First-principles data

trigonal Zn2STe [P3m1]
functional: SevenNet-0 (machine-learned potential)
C44: 11.62 GPa
Voigt-Reuss-Hill Poisson ratio ν_VRH: 0.377
isotropic aggregate V_P: 3.783 km/s
speed of sound (shear waves, polycrystal): 1.681 km/s
elastic Debye temperature θ_D: 193.7 K

ilmenite SnMgO3
functional: MACE-MPA-0 (machine-learned potential)
C44: 66.80 GPa

Sr2ZrNbO6 [P4/mmm]
functional: PET-OMat-S (machine-learned potential)
C44: 55.45 GPa

hexagonal AgPt [P6_3/mmc]
functional: EAM (force field)
C44: 39.41 GPa
Voigt-Reuss-Hill Poisson ratio ν_VRH: 0.368
isotropic aggregate V_P: 3.932 km/s
speed of sound (shear waves, polycrystal): 1.797 km/s
elastic Debye temperature θ_D: 242.5 K

CdHgSTe [R3m]
functional: Stillinger-Weber (force field)
C44: 19.69 GPa
Voigt-Reuss-Hill Poisson ratio ν_VRH: 0.321
isotropic aggregate V_P: 3.417 km/s
speed of sound (shear waves, polycrystal): 1.753 km/s
elastic Debye temperature θ_D: 190.0 K

trigonal HgZnTe2 [P3m1]
functional: DFT-LDA
C44: 15.74 GPa
Voigt-Reuss-Hill Poisson ratio ν_VRH: 0.333
isotropic aggregate V_P: 3.236 km/s
speed of sound (shear waves, polycrystal): 1.621 km/s
elastic Debye temperature θ_D: 173.2 K

tetragonal MoNi [P4/mmm]
functional: PET-OMat-S (machine-learned potential)
C44: 147.7 GPa

Zr5C2N3 [R-3m]
functional: MACE-MPA-0 (machine-learned potential)
C44: 180.7 GPa
Voigt-Reuss-Hill Poisson ratio ν_VRH: 0.233
isotropic aggregate V_P: 8.344 km/s
speed of sound (shear waves, polycrystal): 4.923 km/s
elastic Debye temperature θ_D: 699.2 K

rhombohedral ScAuO2 [R-3m]
functional: PET-OMat-S (machine-learned potential)
C44: 12.83 GPa
Voigt-Reuss-Hill Poisson ratio ν_VRH: 0.373

cubic NbN [Fm-3m], in the ZrN lattice
functional: DFT (PBEsol)
C44: 68.40 GPa
Voigt-Reuss-Hill Poisson ratio ν_VRH: 0.292
isotropic aggregate V_P: 6.457 km/s
speed of sound (shear waves, polycrystal): 3.501 km/s
elastic Debye temperature θ_D: 510.7 K
measured: unstrained NbN (Fm-3m): C44 117 GPa (295 K, neutron scattering), Poisson's ratio 0.26 (sound velocity), Debye temperature 363 K (calorimetric, heat capacity); unstrained NbN (hexagonal epsilon-NbN, P63/mmc): longitudinal speed of sound 8.77 km/s (ceramic, 300 K, ultrasonic interferometry), transverse speed of sound 4.91 km/s (ceramic, 300 K, ultrasonic interferometry)

wurtzite GaN [P63mc]
functional: GFN1-xTB (tight binding)
C44: 42.49 GPa
Voigt-Reuss-Hill Poisson ratio ν_VRH: 0.270
empirical Vickers hardness estimate: 7.989 GPa
isotropic aggregate V_P: 5.598 km/s
speed of sound (shear waves, polycrystal): 3.140 km/s
elastic Debye temperature θ_D: 443.0 K
measured: C44 105 GPa (single crystal, 300 K), Poisson's ratio 0.23 (wurtzite), Knoop hardness 10.8 GPa (wurtzite, 300 K), longitudinal speed of sound 8 km/s (wurtzite), transverse speed of sound 4.444 km/s (single crystal, average of measured single-crystal elastic constants), Debye temperature 592 K (calorimetric, T→0 limit from published cryogenic heat capacities)

hexagonal NiPtFe6 [P-6m2]
functional: MACE-MPA-0 (machine-learned potential)
C44: 33.48 GPa
Voigt-Reuss-Hill Poisson ratio ν_VRH: 0.406
isotropic aggregate V_P: 4.253 km/s
speed of sound (shear waves, polycrystal): 1.692 km/s
elastic Debye temperature θ_D: 245.9 K

rhombohedral LaSm [R-3m]
functional: PET-OMat-S (machine-learned potential)
C44: 12.11 GPa
Voigt-Reuss-Hill Poisson ratio ν_VRH: 0.286
isotropic aggregate V_P: 2.576 km/s
speed of sound (shear waves, polycrystal): 1.411 km/s
elastic Debye temperature θ_D: 142.6 K

rhombohedral Sr4Ca [R-3m]
functional: PET-OMAD-S (machine-learned potential)
C44: 5.98 GPa
Voigt-Reuss-Hill Poisson ratio ν_VRH: 0.271
isotropic aggregate V_P: 2.870 km/s
speed of sound (shear waves, polycrystal): 1.609 km/s
elastic Debye temperature θ_D: 145.3 K

tetragonal GeCuPF [P4/mmm]
functional: PET-MAD-S 1.6 (machine-learned potential)
C44: 29.90 GPa
Voigt-Reuss-Hill Poisson ratio ν_VRH: 0.288
isotropic aggregate V_P: 5.332 km/s
speed of sound (shear waves, polycrystal): 2.907 km/s
elastic Debye temperature θ_D: 392.6 K

Ni7Au [P4/mmm]
functional: SevenNet-l3i5 (machine-learned potential)
C44: 98.68 GPa

Cu2NiSn [F-43m]
functional: DFT (PBE)
C44: 73.10 GPa
Voigt-Reuss-Hill Poisson ratio ν_VRH: 0.410

rhombohedral TiPbI6 [R3]
functional: PET-OMat-S+D3(BJ) (machine-learned potential)
C44: 6.96 GPa
Voigt-Reuss-Hill Poisson ratio ν_VRH: 0.263

cubic Al2CoIr [Fm-3m]
functional: DFT (PBE)
C44: 123.4 GPa
direction-averaged Drude plasma frequency: 4.239 eV
ρ × λ (directional average): 16.32 10⁻¹⁶ Ω m²
Voigt-Reuss-Hill Poisson ratio ν_VRH: 0.302
isotropic aggregate V_P: 5.736 km/s
speed of sound (shear waves, polycrystal): 3.052 km/s

wurtzite CdSe
functional: PET-OMAD-S+D3(BJ) (machine-learned potential)
C44: 11.45 GPa
Voigt-Reuss-Hill Poisson ratio ν_VRH: 0.392
isotropic aggregate V_P: 3.550 km/s
speed of sound (shear waves, polycrystal): 1.497 km/s
elastic Debye temperature θ_D: 167.4 K
measured: C44 13.15 GPa (single crystal, 298 K), Poisson's ratio 0.37, longitudinal speed of sound 3.86 km/s (single crystal, 300 K, piezoelectrically active mode), transverse speed of sound 1.54 km/s (single crystal, 300 K, piezoelectrically active shear mode), Debye temperature 181 K

trigonal Pb4Si3C [P3m1]
functional: SevenNet-l3i5 (machine-learned potential)
C44: 7.48 GPa
Voigt-Reuss-Hill Poisson ratio ν_VRH: 0.383
isotropic aggregate V_P: 3.057 km/s
speed of sound (shear waves, polycrystal): 1.330 km/s
elastic Debye temperature θ_D: 146.1 K

hexagonal VWSb2 [P-6m2]
functional: MACE-MPA-0 (machine-learned potential)
remark: doubtful: it relaxed to a cell whose proportions differ from the given one's by over 8%
C44: 87.85 GPa
Voigt-Reuss-Hill Poisson ratio ν_VRH: 0.293
isotropic aggregate V_P: 3.898 km/s
speed of sound (shear waves, polycrystal): 2.109 km/s
elastic Debye temperature θ_D: 261.1 K

AgAl7 [R-3m]
functional: PET-OMat-S (machine-learned potential)
C44: 27.86 GPa
Voigt-Reuss-Hill Poisson ratio ν_VRH: 0.340
isotropic aggregate V_P: 5.475 km/s
speed of sound (shear waves, polycrystal): 2.699 km/s
elastic Debye temperature θ_D: 353.9 K

Ba-I
functional: r2SCAN meta-GGA
C44: 9.19 GPa
Voigt-Reuss-Hill Poisson ratio ν_VRH: 0.215
isotropic aggregate V_P: 2.177 km/s
speed of sound (shear waves, polycrystal): 1.312 km/s
elastic Debye temperature θ_D: 107.3 K
measured: C44 9.5 GPa (single crystal), Poisson's ratio 0.28 (A2, 298 K), longitudinal speed of sound 2080 m/s (bcc, 293 K), transverse speed of sound 1160 m/s (295 K), Debye temperature 110 K (compiled low-temperature limit)

Ti12Cd2TlSn [P-6m2]
functional: MACE-MPA-0 (machine-learned potential)
C44: 32.99 GPa

Hf2VCN2 [P3m1]
functional: PET-OMAD-S (machine-learned potential)
C44: 187.2 GPa
Voigt-Reuss-Hill Poisson ratio ν_VRH: 0.239
isotropic aggregate V_P: 6.281 km/s
speed of sound (shear waves, polycrystal): 3.678 km/s
elastic Debye temperature θ_D: 552.0 K

quartz (SiO2) [P3_221]
functional: rigid-ion Morse (force field)
C44: 49.43 GPa
Voigt-Reuss-Hill Poisson ratio ν_VRH: 0.106
isotropic aggregate V_P: 5.933 km/s
speed of sound (shear waves, polycrystal): 3.940 km/s
elastic Debye temperature θ_D: 550.3 K
measured: C44 58 GPa (α-quartz, single crystal, approximately constant field), Poisson's ratio 0.082 (trigonal, polycrystal, 293 K), longitudinal speed of sound 6.03 km/s (quartz, mean value for mineral), transverse speed of sound 4.09 km/s (295 K, Voigt-Reuss-Hill average of measured elastic constants), Debye temperature 558 K (α-quartz, low-temperature limit)

LiNbO3-type InFeO3 [R3c]
functional: SevenNet-l3i5 (machine-learned potential)
remark: not the ground state
C44: 58.56 GPa
Voigt-Reuss-Hill Poisson ratio ν_VRH: 0.335
isotropic aggregate V_P: 6.308 km/s
speed of sound (shear waves, polycrystal): 3.144 km/s
elastic Debye temperature θ_D: 461.5 K

trigonal Al3NiAg [P3m1]
functional: SevenNet-0 (machine-learned potential)
C44: 26.34 GPa
Voigt-Reuss-Hill Poisson ratio ν_VRH: 0.392
isotropic aggregate V_P: 5.297 km/s
speed of sound (shear waves, polycrystal): 2.231 km/s
elastic Debye temperature θ_D: 299.3 K

Li2ZnSnS4 [I-4]
functional: SevenNet-0 (machine-learned potential)
C44: 24.51 GPa
Voigt-Reuss-Hill Poisson ratio ν_VRH: 0.297
isotropic aggregate V_P: 4.347 km/s
speed of sound (shear waves, polycrystal): 2.334 km/s
elastic Debye temperature θ_D: 277.5 K

tetragonal Li12TeMoN8 [P-4m2]
functional: PET-OMat-S (machine-learned potential)
C44: 65.44 GPa
Voigt-Reuss-Hill Poisson ratio ν_VRH: 0.161
isotropic aggregate V_P: 7.374 km/s
speed of sound (shear waves, polycrystal): 4.687 km/s
elastic Debye temperature θ_D: 708.7 K

Mo [Im-3m]
functional: revPBE
C44: 98.89 GPa
measured: C44 109.2 GPa (bcc, 298 K)